First-principles data

When MoTe2 (P63/mmc) is measured, the refractive index is 3.3 (2H, at 1550 nm, along c, spectroscopic ellipsometry) and the size of the birefringence is 1.54 (roughly, negative, for light of 1,550 nm, by spectroscopic ellipsometry, on exfoliated multilayer flakes). r2SCAN, of the electrons alone, at long wavelengths gives 2H-MoTe2 in P6_3/mmc a n of 3.803 and a n_max − n_min of 1.616. r2SCAN+D4 gives Ti(SCN)2Cl2 in P2/c (remark: without LO-TO splitting) a highest Γ-point phonon frequency of 2144 cm-1. r2SCAN+rVV10 predicts that Cs3PdF5 in P4/mbm has a total magnetic moment per atom of 0.0 μ_B/atom. G0W0 with spin-orbit coupling gives Ga2SiHSe2 in P-3m1 a computed band gap of 2.1 eV.